DFT results

Formula  Symmetry  Case  Functional  Remark  Result  measured
MgAgCdSn  F-43m, cubic  -  r2SCAN  -  near-Fermi-level density of states (DOS, window half-width ≈ 0.2 eV) 0.441 states/eV per atom; Fermi-surface average of v_F 11.09 10⁵ m/s  -
AgCu4Al5  C2/m, monoclinic  -  PET-OMat-S (machine-learned potential)  -  lowest zone-center optical phonon frequency (negative if imaginary) 86.57 cm^-1  -
CuAu-type NiPt  -  -  r2SCAN  -  near-Fermi-level density of states (DOS, window half-width ≈ 0.2 eV) 1.046 states/eV per atom; DOS spin polarization near E_F -64.78 %; max. atomic spin moment m_s 1.013 Bohr magnetons  Ni0.5Pt0.5 (alloy, Fm-3m): ordered moment 0.28 μB (for Ni, magnetic diffuse neutron scattering)
LiPdGa2  Fm-3m, cubic  -  PBEsol  -  lowest zone-center optical phonon frequency (negative if imaginary) 146.2 cm^-1  -
Ti2Al3C4  P63/mmc  -  PBE  -  E_f -0.45 eV/atom  -
Zr2SnSiO8  I-4m2, tetragonal  -1% equibiaxial strain in (001)  PBE  doubtful  direction-averaged hole mass m_h (harmonic mean) 3.323 m_0  -
Li2VSe2  P-4m2  +2.25% shear strain between [001] and [100]  PBEsol  -  near-Fermi-level density of states (DOS, window half-width ≈ 0.2 eV) 0.456 states/eV per atom; DOS spin polarization near E_F 94.48 %; max. atomic spin moment m_s 2.482 Bohr magnetons; total energy per atom referenced to zero strain 0.214 meV atom⁻¹; shearing stress 0.145 GPa  -
MgZnSe2  P3m1  +0.75% uniaxial strain along [11-20]  HSE06@PBE  -  theoretical direct gap E_g,dir 2.457 eV  -
ruthenium  Fm-3m, cubic  -  LDA  -  bulk modulus B_0 361 GPa  Ru (P63/mmc): bulk modulus 321 GPa
L12-ordered Au3Cu  -  -1% [001] uniaxial strain  EAM (force field)  without LO-TO splitting  ω_max(Γ) 157 cm^-1  -
rock-salt CsCl  Fm-3m  at 2 GPa  PBE+D3(BJ)  -  theoretical E_g 5.21 eV  CsCl (Pm-3m) at ambient pressure: band gap 8.3 eV
AlB5N3As3  Cm, monoclinic  -  rSCAN  -  near-Fermi-level density of states (DOS, window half-width ≈ 0.4 eV) 0.033 states/eV per atom  -